According to r2SCAN+SOC, LaRu3Si2 (P6/mmm) (remark: doubtful: it relaxed to a cell whose proportions differ from the given one's by over 8%) has a volume of 16.7 Å³/atom. Experiment gives LaRu3Si2 (P63/m) a volume of 16.55 Å³/atom (diffraction).
According to rigid-ion Morse (force field), ilmenite-type MnO3Sn (at 7.5 GPa) has a volume of 11.6 Å³/atom. In the lab, MnO3Sn (R-3) at ambient pressure shows a volume of 12.02 Å³/atom (diffraction).
At the DFT-PBEsol level, AgScSe2 (P212121) shows a volume of 21.3 Å³/atom.
According to DFT-PBEsol, PtNiS2 (Pmmm) (+3% biaxial strain in the (001) plane) has a volume of 17.3 Å³/atom.
According to MACE-MPA-0 (machine-learned potential), HfO6Pb2Ti (P4mm) has a volume of 14.0 Å³/atom.
According to DFT-PBE, Al4MgZnO8 (F-43m) (-2% biaxial strain in the (111) plane) has a volume of 9.5 Å³/atom.
According to DFT-PBE, Pt6Si2Ti (P-6) (ε_biax = -3% in the (0001) plane) has a volume of 15.2 Å³/atom.
At the DFT-PBE level, C2SiTi (P63mc) (ε_biax = -1% in the (0001) plane) shows a volume of 11.7 Å³/atom.
According to DFT-PBEsol, Fe2Ni (I4/mmm) has a volume of 10.9 Å³/atom.
At the DFT-PBE level, AgPtRh3 (R3m) shows a volume of 15.1 Å³/atom.
At the DFT-PBE level, Hf2NbO8Zr (P-4m2) (uniaxial [110] strain of -0.75%) shows a volume of 11.1 Å³/atom.
According to PET-OMat-S (machine-learned potential), C3Si7 (I-4m2) has a volume of 14.8 Å³/atom.